Simulation summary

Ga2 In1 N3 (Imm2), under 5 GPa by PET-OMAD-S (machine-learned potential) -> cell volume per atom 12.3 Å3/atom
Bi1 Li2 O6 Ta1 (R3) by HSE06 -> cell volume per atom 10.9 Å3/atom
Ag2 F6 Sn1 (P$\bar{3}$1m) by SG4 -> cell volume per atom 15.5 Å3/atom
Al1 Co1 Ni1 Ti1 (Pmmm) by PBEsol -> cell volume per atom 12.2 Å3/atom
ZnS (P63mc), at 2.5 GPa by Stillinger-Weber (force field) -> cell volume per atom 19.2 Å3/atom; vs measured: ZnS (10-layer polytype, P63mc) at ambient pressure: volume 19.76 Å³/atom (diffraction)
ordered Mg$_{0.75}$Zn$_{0.25}$S (R3m) by r²SCAN -> cell volume per atom 21.8 Å3/atom
Ag7 Al1 (Fm$\bar{3}$m) by vdW-DF3-opt1 -> cell volume per atom 16.7 Å3/atom
CaSnO3 (R-3) by PBEsol -> cell volume per atom 13.3 Å3/atom; vs measured: volume 13.29 Å³/atom (diffraction)
V3Zn6Al2Ga (C2/m), at 6 GPa by BEEF-vdW -> cell volume per atom 13.6 Å3/atom
N1 V2 Zr1 (Cmmm) by MACE-MPA-0 (machine-learned potential) -> cell volume per atom 13.8 Å3/atom
Co1 Cu1 Ni1 Sn2 (P3m1) by PBEsol -> cell volume per atom 15.4 Å3/atom
ordered Cd$_{0.75}$Hg$_{0.25}$S$_{0.5}$Se$_{0.5}$ (R3m) by HISS -> cell volume per atom 26.8 Å3/atom
Rb2AgAuTe2 (P-6m2) by r2SCAN+D3(BJ) -> cell volume per atom 33.1 Å3/atom
Hf1 P3 Y2 (P$\bar{3}$m1) by BEEF-vdW -> cell volume per atom 20.9 Å3/atom
Au1 Pd2 Zn3 (P4/mmm) by LDA -> cell volume per atom 13.9 Å3/atom
Au3 Nb1 (P4/nmm) by HSE06 -> cell volume per atom 17.7 Å3/atom
Hg1 Mn3 Se2 Te2 (P3m1) by AM05 (remark: not the ground state) -> cell volume per atom 28.7 Å3/atom
TlGeI3 (R-3) by PBEsol -> cell volume per atom 39.5 Å3/atom
Ca2 S4 Th1 (Cmmm), under uniaxial strain of -3% in the [001] direction by LDA -> cell volume per atom 25.3 Å3/atom
Co3 Mo2 Ni1 (P$\bar{6}$m2) by r²SCAN (remark: doubtful) -> cell volume per atom 12.5 Å3/atom
GaAlN2 (R-3m), +1.6% uniaxial strain along [11-20] by PBEsol -> cell volume per atom 8.9 Å3/atom
CsAuF6 (R-3m), +0.5% biaxial strain in the (0001) plane by PBEsol+D3(BJ) -> cell volume per atom 17.9 Å3/atom
rock-salt CaO (Fm-3m), -1.5% uniaxial strain along [110] by rigid-ion Morse (force field) -> cell volume per atom 13.5 Å3/atom; vs measured: unstrained CaO (Fm-3m): volume 13.97 Å³/atom (293 K, diffraction)
ordered Zr$_{1.5}$Ti$_{0.5}$VC$_{3}$ (P3m1) by r2SCAN+SOC -> cell volume per atom 11.2 Å3/atom
ordered Sn$_{0.25}$Ge$_{0.75}$Se$_{0.75}$Te$_{0.25}$ (Pm), -1.6% (001) biaxial strain by r2SCAN+rVV10 -> cell volume per atom 25.3 Å3/atom
Rh1 Sc4 Zr1 (P4/mmm) by r2SCAN+SOC -> cell volume per atom 22.1 Å3/atom
Al1 Cu2 In1 O1 Se3 (P1) by PBEsol -> cell volume per atom 19.4 Å3/atom
C3 Nb1 V1 W1 (Imm2) by r²SCAN -> cell volume per atom 10.2 Å3/atom
rutile RuO$_{2}$ by HSE06 -> cell volume per atom 10.2 Å3/atom; vs measured: volume 10.45 Å³/atom (diffraction)
In (Cmcm) by PBEsol -> cell volume per atom 25.8 Å3/atom; vs measured: In (I4/mmm): volume 26.14 Å³/atom (diffraction)
YFeAl2 (Cmcm) by HSE12s (remark: doubtful: the cell isn't fully relaxed) -> cell volume per atom 19.5 Å3/atom
As1 H1 Na2 (I4mm) by MS2 -> cell volume per atom 21.6 Å3/atom